Simulation summary

HSE06 predicts that Ca(OH)Br in C2/m has a calculated E_g^dir of 5.96 eV. r2SCAN gives AgYS2 in I41md a volume of 22.0 Å^3/atom. r²SCAN+rVV10 predicts that NiTi2Te4 in C2/m has a maximum atomic magnetic moment μ_max of 0.53 μB, a J_s of 0.00 T and a magnitude of the spin polarisation of the Fermi-level density of states of 44 %. HSE06 predicts that BaSi2Se5 in Pnma has a calculated E_g^dir of 2.18 eV. PBEsol gives YPd2BeSi in I4mm a room-temperature resistivity of 27.4 μΩ cm. PBEsol predicts that LaMgCu in P-62m has a ρ(300 K) for 8 nm × 8 nm wire of 69.7 μΩ cm. r2SCAN gives ZnCN2 in R3m a volume of 12.2 Å^3/atom. Experiment gives ZnCN2 (I-42d) a volume of 13.16 Å³/atom (293 K, diffraction). HSE06 gives pyrochlore Tl2Mn2O7 a magnetization M of 0.55 Bohr magnetons per atom. Experimentally, Tl2Mn2O7 (Fd-3m) has a saturation moment per atom of 0.498 μB (pyrochlore). r2SCAN gives Mg2In in Pnma a density of states at the Fermi level of 0.363 per eV per atom. r²SCAN+D4 predicts that Li3Ge4Cl11 in C2 (gap: HSE06, wavelength: 589, thickness: 500) has a calculated Kane energy at the minimum direct band gap of 1.90 eV. r2SCAN gives Rb2Li2HfSe4 in C222 a volume of 30.0 Å^3/atom. r2SCAN gives LiAuSn in F-43m a magnetization M of 0.00 Bohr magnetons per atom. HSE06 gives CuZn2AlS4 in I-4 a magnetization M of 0.00 Bohr magnetons per atom. r2SCAN predicts that Ca2IrH5 in I4mm has a high-frequency dielectric constant of 5.71, a min ω_opt(Γ) of 153 cm^-1, a wavenumber of the highest vibrational mode at the Brillouin zone center with TO–LO splitting of 2037 cm^-1 and an average frequency of the IR-active modes of 161 cm^-1. r2SCAN gives ZrGeO4 in I41md a volume of 11.1 Å^3/atom. In the lab, ZrGeO4 (I41/a) shows a volume of 10.41 Å³/atom (diffraction). r²SCAN+rVV10 predicts that P3NSe3 in R3 has a volume of 22.5 Å^3/atom. r²SCAN+rVV10 gives Mo2IrB2 in Immm a volume of 11.2 Å^3/atom. Experiment gives Mo2IrB2 (Pnnm) a volume of 11.20 Å³/atom (diffraction). PBEsol gives beta-PdZn in P4/mmm a smallest principal value of the phonon-limited resistivity tensor at 300 K of 2.54 μΩ cm, a ρ_max/ρ_min over crystal directions of 1.87, an electron-phonon resistivity at 77 K in the Ziman approximation of 0.67 μΩ cm, a phonon-limited temperature coefficient of resistivity α (300 K) of 0.352 % per K, a Drude relaxation time at 300 K of 24.9 fs and a Drude plasma frequency ω_p from PBEsol of 7.30 eV. DD-RSH-CAM predicts that KNa2BP2 in I4/mmm has a calculated energy by which the lowest direct gap exceeds the band gap with the DD-RSH-CAM functional of 0.01 eV. an independent-particle absorption spectrum (r²SCAN, shifted to HSE06's gap) predicts that rock-salt SrO in Fm-3m has a Δn at 589 nm of 0.000, a refractive index at 589 nm of 1.86 and a calculated absorption onset relative to the band gap of 0.10 eV. In the lab, SrO (Fm-3m) shows a refractive index of 1.87 (rock-salt, at 589 nm). r²SCAN+rVV10 gives LiYSn in P63mc a volume of 23.0 Å^3/atom. r²SCAN+rVV10 predicts that LiBC in P63/mmc has a volume of 7.5 Å^3/atom. r²SCAN+rVV10 predicts that ScH2I in Cmc21 has a formation enthalpy of -0.82 eV/atom. a learned potential, quasi-harmonic to first order, on a structure that the potential relaxed and DFT didn't predicts that Ho2TcIn in Fm-3m has a coefficient of linear thermal expansion parallel to c at 300 K (machine learning force field) of 10.0 ppm/K. HSE06 gives SrZnGe2O6 in C2/m a formation enthalpy of -1.97 eV/atom. r²SCAN+rVV10 predicts that Ba2PBr in R-3m has a pressure derivative of the average refractive index (dn/dP) of 30.17 10⁻³ per GPa, a highest photoelastic stress coefficient of 15.15 per TPa, a maximum M_2 (longitudinal acoustic mode) of 48.79 10⁻¹⁵ s³/kg and a Brillouin figure (n⁷p²/ρv)_max of 872 10⁻⁹ m² s/kg. r2SCAN gives La2ThO4F2 in P-3m1 a formation enthalpy of -4.16 eV/atom. r²SCAN+rVV10 gives CsScS2 in P63/mmc a volume of 25.4 Å^3/atom. r2SCAN gives KNO in C2/c a volume of 15.8 Å^3/atom. r2SCAN predicts that Cs2RbSbO3 in P213 has a formation enthalpy of -1.65 eV/atom. rev-vdW-DF2 gives BiTeI in P-3m1 a calculated E_g^dir of 0.74 eV. r2SCAN predicts that KZnAsO4 in Cc has a volume of 15.4 Å^3/atom.